First-principles data

[WC] scandium monotelluride (ScTe) (P63/mmc, #194): cell volume per atom = 24.4 Å³/atom; vs measured: volume 24.71 Å³/atom (293 K, diffraction)
[rVV10] C6H4N2Se (P21/c, #14), pressure: 3 GPa: cell volume per atom = 10.4 Å³/atom; vs measured: C6H4N2Se (P21/c) at ambient pressure: volume 12.63 Å³/atom (291 K, diffraction)
[r2SCAN] epsilon1-copper germanide, under uniaxial strain of +2.4% in the [010] direction: cell volume per atom = 12.5 Å³/atom
[HSE06+D3(BJ)] InAsS (C2/m, #12): cell volume per atom = 24.8 Å³/atom
[r2SCAN+rVV10] C16H11BrO (P21/c, #14), pressure: 1.5 GPa: cell volume per atom = 9.3 Å³/atom; vs measured: C16H11BrO (P21/c) at ambient pressure: volume 10.64 Å³/atom (153 K, diffraction)
[PBEsol] TaPt2Pd (Pmmn, #59), (001)-plane biaxial strain: +0.8%: cell volume per atom = 15.3 Å³/atom
[vdW-DF-C09] Ba2Ge2AsP3 (C2, #5), under uniaxial strain of -1.6% in the [001] direction: cell volume per atom = 25.8 Å³/atom
[HSE06] Ca2Co3Ag (R-3m) (remark: doubtful): cell volume per atom = 19.0 Å³/atom
[SevenNet-0+D3(BJ) (machine-learned potential)] C13H17F2N5O2Pt (P-1, #2) (remark: doubtful: it relaxed to a cell whose proportions differ from the given one's by over 8%): cell volume per atom = 9.4 Å³/atom
[EAM (force field)] AuAl8 (I4/mmm), -1.5% biaxial strain in the (100) plane: cell volume per atom = 16.6 Å³/atom
[r2SCAN] Co5Pb (Cmmm, #65), non-spin-polarized: cell volume per atom = 12.0 Å³/atom
[r2SCAN+D3(BJ)] W2MoSe3STe2 (P1, #1), P1 ordering, 38% unlike pairs: cell volume per atom = 21.8 Å³/atom